Calculations on Bi₂FeAlO₆ in R3 (-1.2% uniaxial strain along [1-100]) with DFT (PBE) (remark: not the ground state) yield a lattice constant c of 13.90 Å, a density of 8.058 g/cm³, a mean distance to the nearest neighbour of 2.003 Å, a shortest distance from Bi to its first shell of neighbours of 2.275 Å, a longest distance from Bi to its first shell of neighbours of 2.545 Å and a mean transverse strain of 0.473 %.
Calculations on Y₂Sc₄InN₇ in R3m (+2% biaxial strain in the (11-20) plane) with DFT (PBE) yield a lattice constant c of 57.29 Å, a density of 5.193 g/cm³, a mean distance to the nearest neighbour of 2.329 Å, a shortest distance from N to its first shell of neighbours of 2.283 Å, a longest distance from N to its first shell of neighbours of 2.443 Å and a strain normal to the (11-20) plane of -0.976 %.
Calculations on HfMo₂N₃ in P6₃/mmc (+1% biaxial strain in the (11-20) plane) with r2SCAN meta-GGA yield a lattice constant c of 17.38 Å, a density of 10.66 g/cm³, a mean distance to the nearest neighbour of 2.213 Å, a shortest distance from Hf to its first shell of neighbours of 2.254 Å, a longest distance from Hf to its first shell of neighbours of 2.260 Å and a strain normal to the (11-20) plane of -0.747 %.
In the lab, unstrained Li4NH (tetragonal low-temperature phase, I41/a) shows a = 4.886, c = 9.918 Å (298 K, powder XRD). With DFT (PBEsol), we obtain for lithium nitride hydride in I4₁/a (+1% biaxial strain in the (100) plane) a lattice constant c of 9.910 Å, a density of 1.244 g/cm³, a mean distance to the nearest neighbour of 1.932 Å, a shortest distance from Li to its first shell of neighbours of 1.913 Å, a longest distance from Li to its first shell of neighbours of 2.177 Å and a strain normal to the (100) plane of -1.333 %.
Calculations on W2SSe3 in P-6m2 (-2% uniaxial strain along [11-20]) with PBE+D3(BJ) yield a lattice constant c of 25.33 Å, a density of 9.290 g/cm³, a mean distance to the nearest neighbour of 2.485 Å, a shortest distance from S to its first shell of neighbours of 2.409 Å, a longest distance from S to its first shell of neighbours of 2.424 Å and a mean transverse strain of 0.316 %.
Calculations on Co₃Ni₃Sb₂ in P4mm (+1% uniaxial strain along [100]) with DFT (PBEsol) yield a lattice constant c of 7.289 Å, a density of 10.06 g/cm³, a mean distance to the nearest neighbour of 2.570 Å, a shortest distance from Co to its first shell of neighbours of 2.556 Å, a longest distance from Co to its first shell of neighbours of 2.605 Å and a mean transverse strain of -0.317 %.
With DFT (PBEsol), we obtain for MnFe₃ in R3̄m (+1% biaxial strain in the (11-20) plane) a lattice constant c of 2.424 Å, a density of 8.390 g/cm³, a mean distance to the nearest neighbour of 2.419 Å, a shortest distance from Mn to its first shell of neighbours of 2.419 Å, a longest distance from Mn to its first shell of neighbours of 2.447 Å and a strain normal to the (11-20) plane of -0.743 %.
Calculations on ordered Ga₀.₇₅Al₀.₂₅As₀.₇₅Sb₀.₂₅ in P3m1 (+2.4% biaxial strain in the (10-10) plane) with DFT (PBEsol) yield a lattice constant c of 13.80 Å, a density of 4.819 g/cm³, a mean distance to the nearest neighbour of 2.505 Å, a shortest distance from Ga to its first shell of neighbours of 2.486 Å, a longest distance from Ga to its first shell of neighbours of 2.695 Å and a strain normal to the (10-10) plane of -1.469 %.
With DFT (PBE), we obtain for ordered In₀.₅Al₀.₅P₀.₅Sb₀.₅ in P3m1 (+2% biaxial strain in the (10-10) plane) a lattice constant c of 7.278 Å, a density of 4.266 g/cm³, a mean distance to the nearest neighbour of 2.596 Å, a shortest distance from P to its first shell of neighbours of 2.520 Å, a longest distance from P to its first shell of neighbours of 2.616 Å and a strain normal to the (10-10) plane of -1.437 %.
With DFT (PBEsol), we obtain for La₂ScAlO₆ in I4/m (+1% uniaxial strain along [100]) a lattice constant c of 7.834 Å, a density of 6.214 g/cm³, a mean distance to the nearest neighbour of 2.030 Å, a shortest distance from O to its first shell of neighbours of 1.878 Å, a longest distance from O to its first shell of neighbours of 2.079 Å and a mean transverse strain of -0.240 %.
With DFT (PBE), we obtain for Zr₂PtNiSn₂ in R3m (-1.5% uniaxial strain along [1-100]) a lattice constant c of 21.87 Å, a density of 9.054 g/cm³, a mean distance to the nearest neighbour of 2.669 Å, a shortest distance from Ni to its first shell of neighbours of 2.649 Å, a longest distance from Ni to its first shell of neighbours of 2.711 Å and a mean transverse strain of 0.432 %.
With DFT (PBE), we obtain for Cs2SnICl5 in I4mm (+1.5% biaxial strain in the (100) plane) a lattice constant c of 10.82 Å, a density of 3.348 g/cm³, a mean distance to the nearest neighbour of 2.839 Å, a shortest distance from Cl to its first shell of neighbours of 2.467 Å, a longest distance from Cl to its first shell of neighbours of 2.493 Å and a strain normal to the (100) plane of -0.946 %.
With DFT (PBEsol), we obtain for Ta₃Ti₂V₂C₇ in R3̄m (-0.75% biaxial strain in the (11-20) plane) a lattice constant c of 51.68 Å, a density of 9.842 g/cm³, a mean distance to the nearest neighbour of 2.129 Å, a shortest distance from C to its first shell of neighbours of 2.084 Å, a longest distance from C to its first shell of neighbours of 2.192 Å and a strain normal to the (11-20) plane of 0.446 %.
With DFT (PBE), we obtain for GeHfO₄ in P3̄m1 (at 2 GPa) a lattice constant c of 10.26 Å, a density of 3.438 g/cm³ and a mean distance from the Hf site to its 4 nearest neighbours of 1.925 Å.
Experimentally, unstrained MnNiO3 (ilmenite, R-3) has c = 13.59 Å (298 K). Calculations on ilmenite-type MnNiO3 in R-3 (+4.5% uniaxial strain along [1-100]) with DFT (PBE) (remark: not the ground state) yield a lattice constant c of 13.47 Å, a density of 5.445 g/cm³, a mean distance to the nearest neighbour of 1.941 Å, a shortest distance from Mn to its first shell of neighbours of 1.914 Å, a longest distance from Mn to its first shell of neighbours of 1.973 Å and a mean transverse strain of -1.388 %.
Calculations on FeCo₂Ni in P4/mmm (-0.5% biaxial strain in the (100) plane) with DFT (PBEsol) yield a lattice constant c of 3.486 Å, a density of 9.167 g/cm³, a mean distance to the nearest neighbour of 2.454 Å, a shortest distance from Co to its first shell of neighbours of 2.454 Å, a longest distance from Co to its first shell of neighbours of 2.468 Å and a strain normal to the (100) plane of 0.633 %.
In experiments on Se (P3221), a = 4.366, c = 4.954 Å (hexagonal A8) and the density is 4.81 g/cm³ (gray (metallic), hexagonal, 293 K). Calculations on trigonal selenium with r2SCAN+D3(BJ) yield a lattice constant c of 5.021 Å, a density of 4.854 g/cm³, a mean distance to the nearest neighbour of 2.384 Å, a shortest distance from Se to its first shell of neighbours of 2.384 Å and a longest distance from Se to its first shell of neighbours of 2.384 Å.
Calculations on ordered ZnSn₀.₅Ge₀.₅O₃ in R3 (-0.75% biaxial strain in the (10-10) plane) with DFT (PBEsol) yield a lattice constant c of 13.47 Å, a density of 6.729 g/cm³, a mean distance to the nearest neighbour of 1.938 Å, a shortest distance from Sn to its first shell of neighbours of 2.023 Å, a longest distance from Sn to its first shell of neighbours of 2.118 Å and a strain normal to the (10-10) plane of 0.630 %.
Calculations on LiSbS2 in R-3m (+1% uniaxial strain along [11-20]) with DFT (PBEsol) yield a lattice constant c of 18.47 Å, a density of 4.028 g/cm³, a mean distance to the nearest neighbour of 2.682 Å, a shortest distance from Sb to its first shell of neighbours of 2.735 Å, a longest distance from Sb to its first shell of neighbours of 2.741 Å and a mean transverse strain of -0.263 %.
In experiments on unstrained NaMoO2 (α-NaFeO2 type, R-3m), a = 2.92, c = 17.12 Å. Calculations on NaMoO₂ in R3̄m (+1.5% biaxial strain in the (11-20) plane) with DFT (PBEsol) yield a lattice constant c of 17.97 Å, a density of 6.022 g/cm³, a mean distance to the nearest neighbour of 2.168 Å, a shortest distance from O to its first shell of neighbours of 2.123 Å, a longest distance from O to its first shell of neighbours of 2.335 Å and a strain normal to the (11-20) plane of -0.801 %.
With DFT (PBE), we obtain for TiBi₂S₆ in Fdd2 (+1.5% biaxial strain in the (001) plane) (remark: doubtful) a lattice constant c of 20.46 Å and a strain normal to the (001) plane of -0.485 %.
When unstrained SiO2 (cristobalite, P41212) is measured, the density is 2.26 g/cm³ (X-ray density, phase in fly ash sintered at 1200 C, X-ray diffraction). When unstrained SiO2 (tetragonal, P43212) is measured, a = 4.971, c = 6.918 Å. Calculations on α-cristobalite SiO2 in P41212 (+2.4% uniaxial strain along [100]) with DFT (PBEsol) yield a lattice constant c of 7.076 Å, a density of 2.162 g/cm³, a mean distance to the nearest neighbour of 1.619 Å, a shortest distance from Si to its first shell of neighbours of 1.618 Å, a longest distance from Si to its first shell of neighbours of 1.620 Å and a mean transverse strain of 0.295 %.
With DFT (PBEsol), we obtain for Mo₆PtAl in P4̄m2 (+1.5% uniaxial strain along [100]) a lattice constant c of 9.872 Å, a density of 10.88 g/cm³, a mean distance to the nearest neighbour of 2.531 Å, a shortest distance from Pt to its first shell of neighbours of 2.757 Å, a longest distance from Pt to its first shell of neighbours of 2.799 Å and a mean transverse strain of -0.333 %.
Calculations on ZrNbO4 in R-3m (-1.5% uniaxial strain along [11-20]) with DFT (PBEsol) yield a lattice constant c of 17.40 Å, a density of 6.576 g/cm³, a mean distance to the nearest neighbour of 2.146 Å, a shortest distance from Nb to its first shell of neighbours of 2.139 Å, a longest distance from Nb to its first shell of neighbours of 2.159 Å and a mean transverse strain of 0.636 %.
Calculations on ordered InP₀.₅As₀.₅ in P4̄m2 (+2% uniaxial strain along [100]) with DFT (PBE) yield a lattice constant c of 5.995 Å, a density of 4.964 g/cm³, a mean distance to the nearest neighbour of 2.615 Å, a shortest distance from P to its first shell of neighbours of 2.596 Å, a longest distance from P to its first shell of neighbours of 2.611 Å and a mean transverse strain of -0.549 %.
With DFT (PBE), we obtain for ordered ZnTe₀.₅Se₀.₅ in P4̄m2 (-0.5% biaxial strain in the (100) plane) a lattice constant c of 5.910 Å, a density of 5.327 g/cm³, a mean distance to the nearest neighbour of 2.545 Å, a shortest distance from Se to its first shell of neighbours of 2.513 Å, a longest distance from Se to its first shell of neighbours of 2.519 Å and a strain normal to the (100) plane of 0.374 %.
With DFT (PBE), we obtain for LaAl2B in P6222 (+2% uniaxial strain along [11-20]) a lattice constant c of 8.221 Å, a density of 4.467 g/cm³, a mean distance to the nearest neighbour of 2.434 Å, a shortest distance from B to its first shell of neighbours of 2.202 Å, a longest distance from B to its first shell of neighbours of 2.225 Å and a mean transverse strain of -0.570 %.
With DFT (PBE), we obtain for Ba₂SnTiO₆ in P4/mmm (+3% uniaxial strain along [100]) a lattice constant c of 8.139 Å, a density of 6.317 g/cm³, a mean distance to the nearest neighbour of 2.192 Å, a shortest distance from Ti to its first shell of neighbours of 1.955 Å, a longest distance from Ti to its first shell of neighbours of 2.121 Å and a mean transverse strain of -0.716 %.
Calculations on LuIn2Ga in P4/mmm (-0.8% uniaxial strain along [100]) with DFT (PBEsol) yield a lattice constant c of 4.498 Å, a density of 9.219 g/cm³, a mean distance to the nearest neighbour of 3.082 Å, a shortest distance from In to its first shell of neighbours of 3.082 Å, a longest distance from In to its first shell of neighbours of 3.140 Å and a mean transverse strain of 0.264 %.
Calculations on Ta₃Ru₂ in P4/mmm (+0.5% biaxial strain in the (100) plane) with DFT (PBEsol) yield a lattice constant c of 15.76 Å, a density of 15.55 g/cm³, a mean distance to the nearest neighbour of 2.736 Å, a shortest distance from Ru to its first shell of neighbours of 2.714 Å, a longest distance from Ru to its first shell of neighbours of 3.284 Å and a strain normal to the (100) plane of -0.956 %.
In experiments on unstrained GaAsO4 (P3121), a = 4.997, c = 11.386 Å (experimental value quoted from Cambon et al.). In experiments on unstrained GaAsO4 (hexagonal, P3121), the density is 4.2 g/cm³ (calculated from X-ray cell). Calculations on alpha-quartz-type gallium orthoarsenate (+1.6% biaxial strain in the (10-10) plane) with DFT (PBEsol) yield a lattice constant c of 11.68 Å, a density of 4.090 g/cm³, a mean distance to the nearest neighbour of 1.730 Å, a shortest distance from O to its first shell of neighbours of 1.706 Å, a longest distance from O to its first shell of neighbours of 1.845 Å and a strain normal to the (10-10) plane of -1.232 %.
With DFT (PBE), we obtain for lutetium tantalate in P4̄m2 (remark: doubtful) a lattice constant c of 5.396 Å and a mean distance from the Lu site to its 4 nearest neighbours of 2.147 Å.